Calculated properties

With DFT-PBEsol, we obtain for Fr2K3I2Br3 (space group #12) a mean atomic volume of 44 Å^3/atom.
With PET-OMAD-S (machine-learned potential), we obtain for Y3Rh2Ag (space group P4/mmm) (remark: without LO-TO splitting) an ω_max(Γ) of 185 1/cm.
With DFT (r2SCAN), we obtain for Ba2NiAuAs2 (space group #187) a 300 K lattice-scattering resistivity in the basal plane of 20.30 μΩ-cm, a λep of 0.247 and an electron mean free path at 300 K of 12.25 nm.
With DFT (r2SCAN), we obtain for AgTaNb2W4 (space group C2/m) an electrical resistivity at 300 K of 28 μΩ-cm.
With DFT-PBEsol, we obtain for Sc2S (space group #164) (uniaxially strained by +3.6% along [1-100]) a lowest optical phonon frequency at Γ (imaginary shown as negative) of 178.1 1/cm.
Calculations on CaZn3SSe3 (space group #156) with optB88-vdW yield a mean atomic volume of 25 Å^3/atom.
With rev-vdW-DF2, we obtain for PdSe2I6 (space group #2) (under 4 GPa) (remark: without LO-TO splitting) an ω_max(Γ) of 234 1/cm.
Calculations on gallium(II) sulfide (GaS) (space group #166) (uniaxially strained by -1.5% along [0001]) with rev-vdW-DF2 yield an E(ε) − E(0) of 0.843 meV/atom and a uniaxial stress (tension positive) of -0.628 GPa.
Calculations on FrKI2 (space group #166) (+3% (0001) biaxial strain) with DFT-PBEsol (remark: without LO-TO splitting) yield an ω_max(Γ) of 95 1/cm.
With DFT-PBEsol, we obtain for SrTaNO2 (space group #99) (remark: doubtful) a static dielectric constant of 50. Experimentally, SrTaNO2 (alloy, I4/mcm) has a static permittivity of 80 (film, capacitance).
With DFT (LDA), we obtain for As2O2Se (space group #139) (remark: without LO-TO splitting) an ω_max(Γ) of 461 1/cm.
Calculations on HfRhNiCu (space group #47) (+1.6% (001) biaxial strain, out-of-plane dimension fixed) with PET-OMat-S (machine-learned potential) yield an E(ε) − E(0) of 8.927 meV/atom and a half-trace of the in-plane stress tensor (compression negative) of 6.122 GPa.
With DFT-PBEsol, we obtain for SrMgNI (space group #187) a Debye temperature derived from elastic moduli of 264.2 K.
With PET-OMat-S (machine-learned potential), we obtain for Al4AsSb3 (space group #156) (uniaxially strained by +1.5% along [0001]) a mean atomic volume of 29 Å^3/atom.
Calculations on TaRuGe (space group P-6m2) with DFT (r2SCAN) (remark: without LO-TO splitting) yield an ω_max(Γ) of 274 1/cm.
With DFT (LDA), we obtain for MgHgZn2O4 (space group #25) (remark: doubtful: it includes the strain energy of another functional's geometry) a formation energy of -1.7 eV/atom.